[revPBE] VS2O8 [R3]: highest spin magnetic moment among all atomic sites = 1.302 Bohr magnetons
[DFT (PBEsol)] NbMo (010) surface [Cmmm], film 4.5 angstroms in thickness: surface energy γ = 2.7 J/m2
[DFT (r2SCAN)] B2 LaMg [Pm-3m]: average DOS within approximately ±0.4 eV of the Fermi level = 0.996 states/eV per atom
[DFT (PBE)] ZrTa2C3 [Pmmm], V_C× center (site 1 of 4), 24-atom cell, μ_i = μ_i(pure element): E_form = 0.6 eV
[DFT (PBEsol)] CoAl [C2/m], Co_Al× center, 36-site supercell, μ_Al at the Al-rich limit: E_form = 2.1 eV
[MS2] ordered W0.5Mo0.5S0.5Te1.5 [P3m1], Cu_i× center, 24-atom cell, μ_i = μ_i(pure element) (remark: doubtful: it includes the strain energy of another functional's geometry): E_form = 1.2 eV
[DFT (PBE)] AlYO3 [P3m1], N_O center (next to 1 Al), 4.76% N doping: total spin moment per cell = 1 Bohr magnetons, highest spin magnetic moment among all atomic sites = 0.507 Bohr magnetons
[DFT (PBEsol)] ordered In0.6Al0.2Ga0.2P (010) surface [Cm], film 4.0 angstroms in thickness: ionization potential = 5.6 eV
[optB86b-vdW] SnGe5Se6 [Pm], V_Se× center (site 2 of 4), 24-atom cell, μ_i = μ_i(pure element) (remark: doubtful: it includes the strain energy of another functional's geometry): E_form = 2.1 eV
[SevenNet-0 (machine-learned potential)] Cu3Au-type HfRh3 (111) surface, film 6.8 angstroms in thickness: surface energy γ = 1.9 J/m2
[DFT (PBEsol)] MgBC [P-6m2], Cl substituting for B, 8.33% Cl: average DOS within approximately ±0.4 eV of the Fermi level = 0.150 states/eV per atom
[DFT (PBE)] Ni2GeSi [Pmc21]: unit cell dimension a = 3.451 Å, cell parameter along the b axis = 5.730 Å, lattice constant c = 5.251 Å, ρ = 6.976 g cm⁻³, mean nearest-neighbour (NN) spacing = 2.317 Å, minimum distance between any two atoms = 2.291 Å
[DFT (PBE)] L10 NiPt: average DOS within approximately ±0.2 eV of the Fermi level = 1.439 states/eV per atom, mean Fermi velocity ⟨v_F⟩ = 3.175 10⁵ m/s, electron spin polarization in an energy window around E_F = -56.94 %, highest spin magnetic moment among all atomic sites = 0.779 Bohr magnetons; vs observed: Ni0.5Pt0.5 (alloy, Fm-3m): ordered moment = 0.28 μB (for Ni, magnetic diffuse neutron scattering)
[PBE+D3(BJ)] ZrTiAs2Br2 [P2/m], sheet, 1 layer: formation enthalpy = -0.7 eV/atom
[DFT (LDA)] Pt2HgSe3 [P-3m1], Li substituting for Pt (4-fold site), 1 in 12: energy of substitution = 0.2 eV
[DFT (PBE)] ZrSi2 [Cmcm], (001) surface, 7.4 Å film: mean nearest-neighbour (NN) spacing = 2.525 Å, slab thickness between the outermost nuclei = 5.744 Å, minimum distance between any two atoms = 2.389 Å
[MACE-MPA-0 (machine-learned potential)] ordered CdBiS2I0.5Br0.5 [Cm]: volume per atom = 28 Å^3/atom
[HSE06@PBE] GeBiSbTe4 [P21/m], free-standing 2D crystal, layer number N = 1: CBM depth below vacuum = 3.9 eV
[DFT (PBE)] CaCd2As2 [P-3m1]: calculated smallest valence-to-conduction band gap at the same k-point = 0.206 eV
[DFT (PBE)] ordered In0.625Al0.375P0.5As0.5 [P1], Sn_In center (site 2 of 5), 1-in-10 replacement (remark: doubtful: it includes the strain energy of another functional's geometry): energy of substitution = 0.9 eV
[DFT (PBEsol)] In5GaSbAs5 [Cm]: volume per atom = 28 Å^3/atom
[LAK] Pb3Sn2Se3S2 [Cm] (remark: doubtful: it includes the strain energy of another functional's geometry): energy relative to the composition-weighted average of Pb3Sn2S5 and Pb3Sn2Se5 in their C2/m forms = -15.20 meV/atom
[PBE+D3(BJ)] ilmenite-type MgSiO3: calculated bandgap = 5.7 eV; vs observed: MgSiO3 (enstatite, Pbca): band gap = 8.8 eV (300 K, normal-incidence specular reflectance)
[vdW-DF-C09] GeSiO4 [P-421m], (100) surface, 6.5 Å film: ionization potential = 8.5 eV
[r²SCAN0] ordered WS0.5SeTe0.5 [P3m1]: calculated largest eigenvalue gap in the neighborhood of the Fermi level = 1.867 eV, calculated highest occupied to lowest unoccupied eigenvalue gap = 1.867 eV
[r²SCAN+D3(BJ)] HfTaTe4 [P2/m]: unit cell dimension a = 6.625 Å, cell parameter along the b axis = 3.815 Å, lattice constant c = 6.798 Å
[DFT (PBEsol)] ZrNi2 [Fd-3m], Ag_Ni center, 1-in-16 replacement: energy of substitution = 1.3 eV
[DFT (r2SCAN)] ThBi2 (100) surface [P4/nmm], film 11.3 angstroms in thickness: vacuum work function = 4.1 eV
[DFT (LDA)] rhombohedral CrCl3, free-standing 2D crystal, 2L: highest spin magnetic moment among all atomic sites = 2.737 Bohr magnetons
[rev-vdW-DF2] tetragonal SnO, free-standing 2D crystal, layer number N = 1: ionization potential = 5.6 eV; vs observed: SnO (P4/nmm): ionisation energy = 4.65 eV (film, p-type, measured in air, photoelectron spectroscopy in air)
[DFT (PBEsol)] WMoN2 [P3m1]: average DOS within approximately ±0.4 eV of the Fermi level = 0.376 states/eV per atom
[DFT (LDA)] ordered GaTe0.5Se0.5 [Cm], free-standing 2D crystal, 2L (remark: doubtful): CBM depth below vacuum = 4.6 eV